{"formula": "Ga3As2Sb", "sg": "Imm2", "case": "(010) surface, 12.5 Å film", "xc": "AM05", "valence band maximum below the vacuum level [eV]": 4.50}
{"formula": "rhombohedral BiI₃", "case": "free-standing 2D crystal, 3 layers", "experimental value": "BiI3 (R-3): ionisation energy 6 eV (film, ultraviolet photoelectron spectroscopy)", "xc": "PBE0@PBE", "valence band maximum below the vacuum level [eV]": 7.20}
{"formula": "Sb2SeTe2", "sg": "R3m", "case": "sheet, 1 layer", "xc": "PBE+D3(BJ)", "remark": "doubtful", "valence band maximum below the vacuum level [eV]": 4.88}
{"formula": "SrAl2Si2", "case": "(11-20) film, about 8 Å thick (on the ordered crystal's own axes), with Ca for the outermost Sr", "xc": "HSE03", "valence band maximum below the vacuum level [eV]": 4.16}
{"formula": "ordered HfS₀.₅Se₁.₅", "sg": "No. 164", "case": "free-standing 2D crystal, 1 layer", "xc": "PBE+D3(BJ)", "valence band maximum below the vacuum level [eV]": 5.61}
{"formula": "ordered In₀.₅Al₀.₅P₀.₅Sb₀.₅", "sg": "No. 160", "case": "(11-20) surface plane, 8.5 Å film", "xc": "revPBE", "valence band maximum below the vacuum level [eV]": 4.84}
{"formula": "AlB₂N₃", "sg": "No. 156", "case": "(11-20) surface plane, 4.1 Å film", "xc": "PBEsol", "valence band maximum below the vacuum level [eV]": 5.11}
{"formula": "In6Te5S", "case": "sheet", "xc": "PBEsol", "remark": "doubtful", "valence band maximum below the vacuum level [eV]": 5.59}
{"formula": "Bi₃SbTe₆", "sg": "No. 6", "case": "free-standing 2D crystal, 2 layers", "xc": "PBE+D3(BJ)", "remark": "doubtful", "valence band maximum below the vacuum level [eV]": 4.87}
{"formula": "ZrSSe", "sg": "No. 164", "case": "free-standing 2D crystal, 2 layers", "xc": "rSCAN", "valence band maximum below the vacuum level [eV]": 6.11}
{"formula": "ScSbSTe₂", "case": "free-standing 2D crystal", "xc": "r²SCAN", "remark": "doubtful", "valence band maximum below the vacuum level [eV]": 4.15}
{"formula": "Ag2O3", "sg": "Fdd2", "case": "(010) surface, 12.8 Å film", "xc": "PBE", "valence band maximum below the vacuum level [eV]": 6.86}
{"formula": "Sb₂Se₃", "case": "free-standing 2D crystal", "xc": "LDA", "valence band maximum below the vacuum level [eV]": 5.78}
{"formula": "CsRbO2", "sg": "Imm2", "case": "(100) surface, 10.5 Å film", "xc": "HSE06@PBE", "valence band maximum below the vacuum level [eV]": 3.30}
{"formula": "Cd₂AsCl", "sg": "No. 160", "case": "(11-20) surface plane, 6.6 Å film", "xc": "PBE+D3(BJ)", "valence band maximum below the vacuum level [eV]": 5.25}
{"formula": "ordered In₀.₆Ga₀.₄P₀.₆As₀.₄", "sg": "No. 160", "case": "(11-20) surface plane, 4.1 Å film", "xc": "r2SCAN+D3(BJ)", "valence band maximum below the vacuum level [eV]": 5.55}
{"formula": "In2SeS", "sg": "Cm", "case": "sheet, 1 layer", "xc": "optB88-vdW", "valence band maximum below the vacuum level [eV]": 6.32}
{"formula": "RbF", "case": "(001) film, about 11 Å thick", "xc": "PBEsol+D3(BJ)", "valence band maximum below the vacuum level [eV]": 5.43}
{"formula": "Sb4Se3Te3", "sg": "C2/m", "case": "(010) surface, 6.2 Å film", "xc": "PBE", "valence band maximum below the vacuum level [eV]": 4.78}
{"formula": "ordered Ga₀.₅Al₀.₅Sb₀.₅As₀.₅", "sg": "No. 160", "case": "(11-20) surface plane, 4.2 Å film", "xc": "r²SCAN", "valence band maximum below the vacuum level [eV]": 5.43}
{"formula": "Al₂GaPAs₂", "sg": "No. 44", "case": "(010) surface plane, 12.0 Å film", "xc": "revPBE+D3(BJ)", "remark": "doubtful: the cell isn't fully relaxed", "valence band maximum below the vacuum level [eV]": 5.21}
{"formula": "zinc blende GaAs", "case": "(110) surface plane, 8.0 Å film", "experimental value": "ionisation energy 5.56 eV (single crystal, (110) face, cleaved surface, photoelectric yield)", "xc": "PBEsol+D3(BJ)", "valence band maximum below the vacuum level [eV]": 4.97}
{"formula": "baddeleyite (ZrO₂)", "case": "(001) surface plane, 10.4 Å film", "xc": "PBEsol", "valence band maximum below the vacuum level [eV]": 7.05}
{"formula": "SnZnO₃", "case": "(001) surface slab, about 12 Å thick", "xc": "PBEsol", "valence band maximum below the vacuum level [eV]": 7.77}
{"formula": "ordered Ge₀.₅Si₀.₅O₂", "sg": "No. 7", "case": "(010) surface plane, 10.2 Å film", "xc": "PBE+D3", "valence band maximum below the vacuum level [eV]": 7.98}
{"formula": "ordered Mg₀.₅Cd₀.₅I₂", "case": "neutral antisite Mg on the Cd sublattice (Mg(Cd)) in a sheet, 36-atom cell", "xc": "PBEsol", "valence band maximum below the vacuum level [eV]": 6.31}
{"formula": "ordered Rb₀.₄K₀.₆Cl", "sg": "No. 12", "case": "(010) surface plane, 5.3 Å film", "xc": "PBEsol", "valence band maximum below the vacuum level [eV]": 5.57}
{"formula": "ZnCdMgO₃", "sg": "No. 156", "case": "(11-20) surface plane, 8.4 Å film", "xc": "PBE", "valence band maximum below the vacuum level [eV]": 5.56}
{"formula": "InS", "case": "free-standing 2D crystal", "xc": "LDA", "valence band maximum below the vacuum level [eV]": 6.57}
{"formula": "2H-SiC", "sg": "P63mc", "case": "(11-20) surface, 6.2 Å film, hydrogen-capped", "xc": "PBE+D3(BJ)", "valence band maximum below the vacuum level [eV]": 5.29}
{"formula": "Pt₃Se₅S", "sg": "No. 146", "case": "free-standing 2D crystal, 1 layer", "xc": "PBE+D3(BJ)", "remark": "doubtful", "valence band maximum below the vacuum level [eV]": 5.86}
{"formula": "WSSe", "sg": "Cm", "case": "sheet, 1 layer", "xc": "r2SCAN+D3(BJ)", "valence band maximum below the vacuum level [eV]": 5.55}